At the G0W0 with spin-orbit coupling level, ZrP2O7 (Pnnm) shows a computed Eg of 7.69 eV.

According to hybrid DFT (HSE06), PbAs2O6 (P-31m, No. 162) has a computed Eg of 3.86 eV.

At the HSEsol level, yttrium manganese iron oxide (Y2MnFeO6) (P2_1/c, No. 14) shows a computed Eg of 1.74 eV.

According to DFT (r2SCAN), Zn4BeS5 (I-4) has a computed Eg of 3.24 eV.

At the DFT (r2SCAN) level, intermetallic CoInSn (Pnma, No. 62) shows a computed Eg of 0.00 eV.

At the DFT (r2SCAN) level, LaLuSe2 (R-3m) shows a computed Eg of 0.00 eV.

At the hybrid DFT (HSE06) level, InAsSe (Pbam, No. 55) shows a computed Eg of 1.41 eV.

At the DD-r²SCANH with spin-orbit coupling level, lithium tin oxide (Li6Sn2O7) (P-1, No. 2) shows a computed Eg of 6.26 eV.

At the hybrid DFT (HSE06) level, manganese aluminum telluride (MnAl2Te4) (I-42m, No. 121) shows a computed Eg of 1.98 eV.

At the DD-r²SCANH with spin-orbit coupling level, RbSn3As3 (Pnma) shows a computed Eg of 1.09 eV.

According to G0W0 with spin-orbit coupling, Cd2Ge2AsP3 (C2) has a computed Eg of 1.32 eV.

According to hybrid DFT (HSE06), Sc2V3O8 (C2/m) has a computed Eg of 1.92 eV.

According to r²SCAN+rVV10, CdIn4Sb4S (Cm, No. 8) has a computed Eg of 0.20 eV.

At the GW (G₀W₀@r²SCAN) level, strontium calcium silicide (SrCaSi) (Pnma, No. 62) (start: r²SCAN) shows a computed Eg of 1.01 eV.

At the DFT (r2SCAN) level, niobium manganese germanide (NbMn6Ge6) (P6/mmm, No. 191) shows a computed Eg of 0.00 eV.

At the hybrid DFT (HSE06) level, Al2GeSe (I-42d, No. 122) shows a computed Eg of 1.81 eV.

According to hybrid DFT (HSE06), aluminum chromium fluoride (AlCrF6) (Fm-3m, No. 225) has a computed Eg of 5.29 eV.

According to hybrid DFT (HSE06), strontium bismuth oxide (Sr3Bi2O6) (I4/mmm, No. 139) has a computed Eg of 1.04 eV.

At the DFT (r2SCAN) level, intermetallic Nb2Mn3Co (P6_3/mmc, No. 194) shows a computed Eg of 0.00 eV.

According to hybrid DFT (HSE06), nickel oxide (Ni5O8) (R-3m, No. 166) has a computed Eg of 2.07 eV.

According to hybrid DFT (HSE06), Bi2Ge3Se6 (R-3m) has a computed Eg of 0.64 eV.

At the hybrid DFT (HSE06) level, Rb2SiS3 (C2/m) shows a computed Eg of 3.91 eV.

According to DFT (r2SCAN), yttrium scandium silicide (YScSi) (I4/mmm, No. 139) has a computed Eg of 0.00 eV.

In the lab, Sr3Ti2O7 (I4/mmm) shows a band gap of 3.2 eV (layered perovskite). According to hybrid DFT (HSE06), n = 2 Ruddlesden–Popper Sr3Ti2O7 has a computed Eg of 3.46 eV.

According to GW (G₀W₀@r²SCAN), Sr2P2S6 (P2_1/c, No. 14) has a computed Eg of 5.10 eV.

Experimentally, TlInSe2 (I4/mcm) has a band gap of 1.18 eV (300 K, optical absorption edge). According to hybrid DFT (HSE06), tetragonal TlInSe2 (I4/mcm) has a computed Eg of 1.11 eV.

At the DFT (r2SCAN) level, europium silver fluoride (EuAgF4) (I4_1/amd, No. 141) shows a computed Eg of 0.13 eV.

According to r²SCAN+rVV10, Na2PdP2O7 (C2/c) has a computed Eg of 2.01 eV.

According to DFT (r2SCAN), CsAsTeO6 (Imma) has a computed Eg of 0.85 eV.

According to hybrid DFT (HSE06), magnesium chromium selenide (MgCr2Se4) (Fd-3m, No. 227) has a computed Eg of 1.59 eV.

According to DFT (r2SCAN), CoGa6Sn2 (Amm2) (no spin) has a computed Eg of 0.00 eV.

At the hybrid DFT (HSE06) level, magnesium zinc telluride (Mg2ZnTe3) (Cmc2_1, No. 36) shows a computed Eg of 3.03 eV.